{"formula": "Al1 In2 N3", "sg": "No. 164", "xc": "DFT (LDA)", "calculated E_g^dir [eV]": 1.179}
{"formula": "Sr2Cu3O5", "sg": "Cmmm", "xc": "DFT-HSE06", "remark": "doubtful: it relaxed to a cell whose proportions differ from the given one's by over 8%", "formation energy per atom [eV atom⁻¹]": -1.42}
{"formula": "Au1 Cr1 O2", "sg": "No. 194", "xc": "DFT-r2SCAN", "remark": "not the ground state", "magnetic moment [μB/atom]": 0.75}
{"formula": "Ag1 Au1 Cl4 Zn1", "sg": "No. 82", "xc": "DFT-PBEsol", "remark": "doubtful: the cell and its end members may not have kept one structure", "excess enthalpy over a mechanical mixture of I-42m Ag2ZnCl4 and I-42m Au2ZnCl4 [meV atom⁻¹]": 1.276}
{"formula": "F8 Li5 Lu1", "sg": "No. 119", "xc": "SevenNet-l3i5 (machine-learned potential)", "remark": "without LO-TO splitting", "highest optical phonon frequency at Γ [cm⁻¹]": 533}
{"formula": "Cs1 H6 In1 Ru1", "sg": "No. 149", "xc": "optB88-vdW", "average volume per atom [Å3/atom]": 14.6}
{"formula": "As1 Ru1 Ta1", "sg": "No. 216", "xc": "DFT-r2SCAN", "m_h* (harmonic average over directions) [m_0]": 0.617, "G_Hill [GPa]": 72.55, "Hill Young's modulus E_H [GPa]": 194.9, "elastic stiffness coefficient c11 [GPa]": 283.2, "elastic stiffness coefficient c12 [GPa]": 169.0}
{"formula": "WSi", "sg": "P4/nmm", "case": "+2% uniaxial strain along [100], other dimensions held", "xc": "DFT-r2SCAN", "lowest zone-center optical phonon frequency (negative if imaginary) [cm⁻¹]": 166.9}
{"formula": "NbIr3", "sg": "Pm-3m", "case": "+3% uniaxial strain along [110], other dimensions held", "xc": "DFT-PBEsol", "lowest zone-center optical phonon frequency (negative if imaginary) [cm⁻¹]": 113.7}
{"formula": "ordered Sc2As0.5Sb0.5Bi", "sg": "No. 10", "xc": "DFT-HSE06", "formation energy per atom [eV atom⁻¹]": -1.09}
{"formula": "Sn2 Ta1", "sg": "No. 140", "xc": "AM05", "average volume per atom [Å3/atom]": 21.7, "experiment": "Sn2 Ta1 (Fddd): volume 22.04 Å³/atom (diffraction)"}
{"formula": "Ba2 O6 Pb3 Sn1", "sg": "No. 1", "xc": "DFT-PBEsol", "average volume per atom [Å3/atom]": 20.9}